Computed values

formula, symmetry, system, functional, remark, result, measured
Fe3Co2Ni(11-20) slab, No. 156, 3.7 Å film, HISS, not the ground state, calculated band gap 0.00 eV, -
Mg2ZrTiN4, P2/m, "Si substituting for N (next to 3 Mg, 1 Ti and 2 Zr), 1 in 16", r2SCAN, -, lattice constant a 5.475 Å; lattice constant b 3.196 Å; lattice constant c 5.454 Å; mean distance from the doped site to its 6 nearest neighbours 2.451 Å; change in volume per atom 6.212 %, -
Ba5Pd2Au, Fmmm, "neutral Au vacancy, 32-atom cell", r2SCAN, -, mean outward shift of the defect site's first shell of neighbours 0.090 Å; largest shift of a host atom 0.210 Å, -
PdCo2RhO6, No. 146, -, HSE06, -, largest spin moment on one atom 2.686 μB, -
antifluorite magnesium germanide, No. 225, -, PBEsol, -, volume 21.4 Å³ per atom, -
SnGe3, Cmcm, "(001) surface, 6.3 Å film, hydrogen-capped", vdW-DF3-opt1, -, ionization energy 4.72 eV, -
ordered PbSe0.5Te0.5(101) slab, No. 129, 8.4 Å film, r2SCAN, -, surface energy 0.29 J/m², -
ZrPt4Pd(010) slab, No. 63, 17.8 Å film, r2SCAN, -, mean distance to the nearest neighbour 2.773 Å; distance between the film's outermost nuclei 15.96 Å; shortest distance between two atoms 2.727 Å, -
MgCdZn2S4, I-42m, "Cl substituting for S, 1 in 20", MACE-MPA-0 (machine-learned potential), -, substitution energy -0.12 eV, -
MgP4 (magnesium tetraphosphide), No. 14, -, HSE06, -, volume 19.5 Å³ per atom, volume 19.46 Å³/atom (diffraction)
MgHf4N5, -, "(001) film, about 9 Å thick ({100} on the underlying cubic axes), with Cd for the outermost Mg", HSE06, -, calculated band gap 0.00 eV, -
CoPt5(010) slab, No. 65, 11.6 Å film, PBEsol, -, surface energy 2.10 J/m², -
TaNbVGe2, No. 26, -, PET-OMAD-S (machine-learned potential), -, bulk modulus 177 GPa, -
AuCu3Sn2Bi2(11-20) slab, No. 156, 10.7 Å film, HSE06, doubtful: it includes the strain energy of another functional's geometry, surface energy 0.65 J/m², -
TlCdCrCl6(11-20) slab, No. 149, 6.5 Å film, HSE12, -, largest spin moment on one atom 2.806 μB, -
Mg3Ge2, No. 127, -, r2SCAN, -, formation energy -0.16 eV per atom, -
BaMgPt2Al, No. 119, -, MVS, -, density of states within about 0.2 eV of the Fermi level 0.433 states/eV per atom, -
InTe (indium monotelluride), No. 225, "Sb substitutional on In, 6.25% Sb", PBEsol, "doubtful: the k-mesh, or the interpolation on it, may be too coarse", density of states within about 0.4 eV of the Fermi level 0.440 states/eV per atom, -
CuInS2 (copper indium sulfide), No. 33, "(010) facet, 7.7 Å film", PBEsol, -, surface energy 0.48 J/m², -
RbTbS2, No. 166, "neutral vacancy on the Tb sublattice, 28-atom cell", PBEsol, -, net spin moment of the cell 39 μB; largest spin moment on one atom 6.026 μB, -
HfZr2Rh2NiAl3(010) slab, No. 38, 6.1 Å film, HSE06, doubtful: it includes the strain energy of another functional's geometry, surface energy 2.17 J/m², -
Zr4InGe, No. 124, "Cd substitutional on In, 25% Cd", MS-PBEl, -, density of states within about 0.4 eV of the Fermi level 0.900 states/eV per atom, -
WCrFeAl, F-43m, "Ge substituting for Al, 1 in 8", r2SCAN, "doubtful: the cells may be in different spin or electronic states, so their differences needn't come from the stated change", density of states within about 0.4 eV of the Fermi level 0.817 states/eV per atom; spin polarisation near the Fermi level -9.14 %; largest spin moment on one atom 2.539 μB, -
Hf5Rh4Cu(110) slab, No. 123, 4.6 Å film, r2SCAN, -, work function 3.95 eV, -
YRuGa5, P4/mmm, "Co substituting for Ru, 1 in 4", r2SCAN-L, -, density of states within about 0.4 eV of the Fermi level 0.328 states/eV per atom, -
rocksalt neptunium monotelluride(110) slab, -, 6.5 Å film, r2SCAN+SOC, -, magnetic moment 2.26 μB per atom, -
TiMo3N4, No. 194, "O substitutional on N (next to 6 Mo), 1 in 16", r2SCAN, -, density of states within about 0.4 eV of the Fermi level 0.462 states/eV per atom, -
MoPt2SiGe2, No. 26, -, PBEsol, -, bulk modulus 193 GPa, -
ordered Hf0.2Ti0.8C, No. 87, "Sc substitutional on Ti, 1 in 12", HSE06, -, density of states within about 0.4 eV of the Fermi level 0.120 states/eV per atom, -
filled β-manganese Mo3Co2N, -, -, PBEsol, -, density of states within about 0.4 eV of the Fermi level 0.967 states/eV per atom; spin polarisation near the Fermi level -30.43 %; largest spin moment on one atom 0.929 μB, -
Ca2AuCu3Ge4, No. 115, "In substitutional on Au, 1 in 4", r2SCAN+SOC, doubtful, substitution energy 0.46 eV, -
ordered Si0.5Sn0.5(100) slab, No. 53, "6.3 Å film, hydrogen-capped", r2SCAN, -, electron affinity 3.55 eV, -